DFT results

[HSE06] defect chalcopyrite cadmium indium telluride, at a pressure of 4 GPa: calculated E_g^dir = 1.662 eV; vs experiment: CdIn2Te4 (I-4) at ambient pressure: smallest direct gap 1.25 eV
[BLYP] AgGaSTe in Cc: calculated E_g^dir = 0.214 eV
[DD-r²SCANH] MgCd4S2Se3 in R3m: calculated E_g^dir = 2.229 eV
[DD-RSH-CAM] Ba2 Bi1 Nb1 O6 in C2/m: calculated E_g^dir = 3.772 eV; vs experiment: Ba2 Bi1 Nb1 O6 (double perovskite, R-3): smallest direct gap 3.24 eV (film, UV-vis transmission and reflection)
[DSH] InAlN2 in R-3m, -0.8% biaxial strain in the (11-20) plane: calculated E_g^dir = 3.721 eV; vs experiment: Al0.5In0.5N (alloy, wurtzite, P63mc): optical gap 2.56 eV (film, sputtered on sapphire, degenerate n-type 10^20-10^21 cm-3, Burstein-Moss shifted)
[HSE06] wolframite-type scandium niobate: calculated E_g^dir = 5.179 eV; vs experiment: band gap 4.8 eV (monoclinic wolframite-type, powder, UV-vis diffuse reflectance)
[GGA-PBEsol] In2 N4 Sc1 Y1 in R3m: calculated E_g^dir = 1.373 eV
[DD-r²SCANH] MgCdSTe in R3m, +2% biaxial strain in the (0001) plane: calculated E_g^dir = 2.175 eV
[optPBE-vdW] Pt1 S1 Se1 in C2/m, -1.2% equibiaxial strain in (100): calculated E_g^dir = 0.971 eV
[LDA] aluminum vanadate (AlVO4) in C2/m: calculated E_g^dir = 2.408 eV
[HSE06] O6 Sc2 Sn1 Sr1 in R3: calculated E_g^dir = 5.077 eV
[HSE06] S2 Se3 Sn3 Te1 in P1: calculated E_g^dir = 1.324 eV
[HSE06] RbBa2TaO5 in Immm, +1.6% biaxial strain in the (010) plane: calculated E_g^dir = 4.670 eV
[QSGW] B1 zinc oxide, +1.5% strain along the [001] axis, no transverse cell relaxation: calculated E_g^dir = 4.675 eV; vs experiment: unstrained ZnO (wurtzite, P63mc): band gap 3.2 eV
[r²SCAN] Ag1 S4 Sn2 Y1 in P2/m: calculated E_g^dir = 1.025 eV
[GGA-PBEsol] strontium hexafluorotitanate (SrTiF6) in R-3m, -2.25% biaxial (0001) strain at constant perpendicular cell length: calculated E_g^dir = 4.498 eV
[GGA-PBEsol] zinc-blende ZnS, -2% equibiaxial strain in (110): calculated E_g^dir = 2.091 eV; vs experiment: unstrained ZnS (zinc-blende, F-43m): band gap 3.67 eV (298 K, direct, optical absorption)
[r²SCAN+rVV10] Sc4GeO8 in C2/m: calculated E_g^dir = 4.192 eV
[QSGW] In1 O3 Sc1 in Imma, in the YScO3 lattice: calculated E_g^dir = 3.621 eV
[r²SCAN+D3(BJ)] K2 S4 Sn1 Sr1 in I-42m, -4.5% equibiaxial strain in (001): calculated E_g^dir = 2.918 eV
[B3LYP] B2 Ge1 O6 Pb1 in R-3: calculated E_g^dir = 6.265 eV, G_VRH = 59.08 GPa, Young's modulus (Voigt–Reuss–Hill average) = 153.3 GPa, elastic tensor component C11 = 292.3 GPa, elastic tensor component C12 = 88.68 GPa, elastic tensor component C13 = 79.83 GPa
[LDA] Cd1 S3 Zn2 in P3m1, +2.4% biaxial (11-20) strain at constant perpendicular cell length: calculated E_g^dir = 1.057 eV
[GW (G0W0@r²SCAN)] As6 Ga5 In3 P2 in R3m, +1.6% biaxial (0001) strain at constant perpendicular cell length: calculated E_g^dir = 0.659 eV
[r²SCAN] Tl2MgF4 in I4/mmm: calculated E_g^dir = 4.039 eV